First-principles data

IrO2 (P42/mnm) (+2% uniaxial strain along [001]) was studied in DFT (LDA), where its D(E) averaged from about 0.2 eV below to about 0.2 eV above EF equals 0.450 states/eV per atom, its strain energy equals 7.457 meV/atom and its uniaxial stress (+ tensile, − compressive) equals 11.58 GPa. ordered W0.25Mo0.75 (P2/m) was studied in DFT (LDA), where its D(E) averaged from about 0.2 eV below to about 0.2 eV above EF equals 0.571 states/eV per atom and its ⟨vF⟩ equals 7.256 10⁵ m/s. NiZnO2 (R-3m) was studied in DFT (LDA), where its D(E) averaged from about 0.2 eV below to about 0.2 eV above EF equals 0.530 states/eV per atom, its near-EF spin polarization equals -64.58 % and its largest single-site spin moment (m_max) equals 1.366 Bohr magnetons. Within DFT (LDA), InNaO (P4/mmm) is found to have a D(E) averaged from about 0.2 eV below to about 0.2 eV above EF of 0.213 states/eV per atom, a ⟨vF⟩ of 5.755 10⁵ m/s, an arithmetic mean of the Voigt and Reuss shear moduli of 43.55 GPa, an aggregate Young's modulus Y (VRH) of 107.0 GPa, a stiffness matrix element C11 of 94.06 GPa and a stiffness matrix element C12 of 31.59 GPa. Within WC, HfZr3Si4 (Pm) is found to have a D(E) averaged from about 0.2 eV below to about 0.2 eV above EF of 0.257 states/eV per atom. Ga3Pb (Pm-3m) was studied in PW91 (remark: doubtful), where its D(E) averaged from about 0.2 eV below to about 0.2 eV above EF equals 0.348 states/eV per atom and its ⟨vF⟩ equals 12.80 10⁵ m/s. RuBi2FeO6 (C2/m) was studied in LDA+U, where its D(E) averaged from about 0.2 eV below to about 0.2 eV above EF equals 0.503 states/eV per atom and its near-EF spin polarization equals -15.26 %. MnP-type NiSi (Pnma) (+4.5% shear strain between [010] and [100]) was studied in RPBE, where its D(E) averaged from about 0.2 eV below to about 0.2 eV above EF equals 0.267 states/eV per atom. bismuth ferrite (BiFeO3) (R3c) (biaxially strained by -1% in the (0001) plane) was studied in DFT (r2SCAN) (remark: not the ground state), where its D(E) averaged from about 0.2 eV below to about 0.2 eV above EF equals 0.323 states/eV per atom, its near-EF spin polarization equals -34.96 % and its largest single-site spin moment (m_max) equals 3.652 Bohr magnetons. Experiment gives unstrained BiFeO3 (rhombohedrally distorted perovskite, R3c) an ordered moment of 4.11 μB (single crystal, for Fe). RhMg (Pm-3m) (at the lattice parameters of RhAl) was studied in DFT (r2SCAN), where its D(E) averaged from about 0.2 eV below to about 0.2 eV above EF equals 0.442 states/eV per atom and its ⟨vF⟩ equals 7.961 10⁵ m/s. Ni5Zn2Al3 (P4/mmm) was studied in DFT-PBE, where its D(E) averaged from about 0.2 eV below to about 0.2 eV above EF equals 0.509 states/eV per atom. LiGaSSe (P3m1) (biaxially strained by +2% in the (0001) plane) was studied in LDA (VWN), where its D(E) averaged from about 0.2 eV below to about 0.2 eV above EF equals 0.180 states/eV per atom. NbVC (P3m1) (under biaxial strain of +4.5% in the (11-20) plane, other dimensions fixed) was studied in DFT-PBE, where its D(E) averaged from about 0.2 eV below to about 0.2 eV above EF equals 0.579 states/eV per atom. CsCl-type ruthenium aluminide (biaxially strained by -0.75% in the (111) plane) was studied in TPSS, where its D(E) averaged from about 0.2 eV below to about 0.2 eV above EF equals 0.770 states/eV per atom and its ⟨vF⟩ equals 5.666 10⁵ m/s. Ni3Si (Pm-3m) was studied in DFT (LDA) (remark: doubtful), where its D(E) averaged from about 0.2 eV below to about 0.2 eV above EF equals 0.444 states/eV per atom. CrN (P-6m2) was studied in MS2, where its D(E) averaged from about 0.2 eV below to about 0.2 eV above EF equals 0.722 states/eV per atom and its ⟨vF⟩ equals 3.373 10⁵ m/s. Within r2SCAN+D4, CuSbCl2I2 (P3m1) (1 GPa) is found to have a D(E) averaged from about 0.2 eV below to about 0.2 eV above EF of 0.619 states/eV per atom. PbGeMo2Te6 (R3) (+3% biaxial strain in the (0001) plane) was studied in DFT (LDA), where its D(E) averaged from about 0.2 eV below to about 0.2 eV above EF equals 0.588 states/eV per atom, its near-EF spin polarization equals 32.21 % and its largest single-site spin moment (m_max) equals 1.635 Bohr magnetons. PdAuAl4 (R-3m) was studied in DFT-PBE, where its D(E) averaged from about 0.2 eV below to about 0.2 eV above EF equals 0.345 states/eV per atom. Within DFT-PBE, AgAl3 (I4/mmm) is found to have a D(E) averaged from about 0.2 eV below to about 0.2 eV above EF of 0.331 states/eV per atom and a ⟨vF⟩ of 13.41 10⁵ m/s. Within DFT-PBE, perovskite strontium cobaltite (biaxially strained by +1% in the (001) plane) is found to have a D(E) averaged from about 0.2 eV below to about 0.2 eV above EF of 0.680 states/eV per atom, a near-EF spin polarization of -74.92 % and a largest single-site spin moment (m_max) of 1.794 Bohr magnetons. In experiments on SrCoO3 (cubic perovskite, Pm-3m), the ordered moment is 2.5 μB (single crystal, for Co, high-pressure synthesis). Within DFT-PBE, PdPtNi2O4 (C2/m) (biaxially strained by +2.4% in the (100) plane) is found to have a D(E) averaged from about 0.2 eV below to about 0.2 eV above EF of 0.689 states/eV per atom. CdIBr (P4/nmm) was studied in PW91, where its D(E) averaged from about 0.2 eV below to about 0.2 eV above EF equals 0.136 states/eV per atom. Within DFT-PBEsol, tungsten phosphide (WP) (P-6m2) is found to have a D(E) averaged from about 0.2 eV below to about 0.2 eV above EF of 0.380 states/eV per atom and a ⟨vF⟩ of 6.846 10⁵ m/s.